First-principles data

| compound | symmetry | case | functional | remark | result | lab value |
|---|---|---|---|---|---|---|
| monoclinic Nb2Se | C2/m | at 600 kelvin | DFT-r2SCAN | metallic, and in good metals electrons carry most of the heat; by r2SCAN, their part is 6.7 W/(m K) at 300 K; the lattice part leaves out scattering by electrons, so may be too high | κph ∥ a 2.5 W/(m K); lattice thermal conductivity along the b axis 5.4 W/(m K); lattice thermal conductivity along [001] 2.5 W/(m K) | - |
| orthorhombic AuNa2RbO2 | Pnnm | at 300 kelvin | DFT-r2SCAN | - | κph ∥ a 1.9 W/(m K); lattice thermal conductivity along the b axis 1.8 W/(m K); lattice thermal conductivity along [001] 2.2 W/(m K) | - |
| PbFCl-type BaHCl | - | hole transport | HSE06 with spin–orbit coupling | - | (S²σ/τ)_max at room temperature 16 ×10¹⁰ W/(m K² s); (S²σ/τ)_max at T = 600 K 29 ×10¹⁰ W/(m K² s); (S²σ/τ)_max at T = 900 K 32 ×10¹⁰ W/(m K² s) | - |
| monoclinic Mg2Ba3Sb4 | C2/m | at 600 kelvin | r2SCAN+rVV10 | - | phonon frequency below which 50% of the heat is carried 41 cm^-1; phonon frequency below which 90% of the heat is carried 81 cm^-1 | - |
| monoclinic Ba2P7I | P21/m | - | r2SCAN+rVV10 and r2SCAN | - | frequency of the strongest IR mode 108 cm^-1; maximum IR mode intensity 117 km/mol; summed IR intensity ΣI_IR 930 km/mol; ωLO,max 472 cm^-1 | - |
| C3H9Li2NO7S | P-1 | electrons | HSE06 with spin–orbit coupling | The electrons are so heavy that they may hop rather than move in bands, which the calculation assumes | Seebeck coefficient at 900 K and a carrier concentration of 1e+18 cm⁻³ -752 μV/K; Seebeck coefficient at 900 K and a carrier concentration of 1e+19 cm⁻³ -554 μV/K; Seebeck coefficient at 900 K and a carrier concentration of 1e+20 cm⁻³ -355 μV/K; Seebeck coefficient at 900 K and a carrier concentration of 1e+21 cm⁻³ -150 μV/K | - |
| hexagonal VLa4OSe6 | P63mc | - | DFT-r2SCAN | without LO-TO splitting | highest Γ-point phonon frequency 342 cm^-1 | - |
| monoclinic Ir3Sr2O8 | C2/m | - | DFT-r2SCAN | - | E_f -1.6 eV atom⁻¹ | - |
| monoclinic BiYO4 | P21/c | - | DFT-r2SCAN | - | highest lattice vibrational frequency 678 cm^-1; highest zone-center longitudinal optical phonon frequency 678 cm^-1; average phonon wavenumber 325 cm^-1; Debye temp. (from avg. phonon frequency) 623 K; widest phononic band gap 0 cm^-1; zero-point vibrational energy (ZPVE) 60.4 meV per atom | - |
| monoclinic Sn5O6 | P21/c | at 600 kelvin | r2SCAN+rVV10 | - | lattice thermal conductivity along [001] 3.1 W/(m K) | - |
| monoclinic TiZrCa2O6 | P21/c | hole transport | HSE06 with spin–orbit coupling | - | Seebeck coefficient at 900 K and a carrier concentration of 1e+18 cm⁻³ 913 μV/K; Seebeck coefficient at 900 K and a carrier concentration of 1e+19 cm⁻³ 715 μV/K; Seebeck coefficient at 900 K and a carrier concentration of 1e+20 cm⁻³ 517 μV/K; Seebeck coefficient at 900 K and a carrier concentration of 1e+21 cm⁻³ 323 μV/K | - |
| tetragonal BaBr2F8 | I-4 | - | DFT-r2SCAN | - | max. EO coefficient rij 2.59 pm/V; max. electro-optic FOM (n³r) 10.2 pm/V; maximum n³r/ε with ε along the applied field 1.13 pm/V | - |
| Sr2Nb5O9 | P4/mmm | - | DFT-r2SCAN | - | E_f -2.8 eV atom⁻¹ | - |
| monoclinic La2N2Se | C2/c | conduction-band electrons | HSE06 with spin–orbit coupling | - | Seebeck coefficient at room temperature and a carrier concentration of 1e+18 cm⁻³ -425 μV/K; Seebeck coefficient at room temperature and a carrier concentration of 1e+19 cm⁻³ -249 μV/K; Seebeck coefficient at room temperature and a carrier concentration of 1e+20 cm⁻³ -157 μV/K; Seebeck coefficient at room temperature and a carrier concentration of 1e+21 cm⁻³ -76 μV/K | - |
| tetragonal SnAlAgTe4 | I-4 | - | r2SCAN+rVV10 and r2SCAN | - | main Raman peak position 126 cm^-1; percent area of the most intense Raman band 33; scattering efficiency of the strongest Raman line 25000 ×10⁻⁹ per cm per sr; Raman efficiency summed over all modes 74000 ×10⁻⁹ per cm per sr; average high-frequency dielectric constant ε∞ 9.63 | - |
| monoclinic Nb2Sr2O7 | C2/m | - | DFT-r2SCAN | - | cell volume per atom 18 A^3/atom | Nb2Sr2O7 (Cmc21): volume = 13.58 Å³/atom (diffraction) |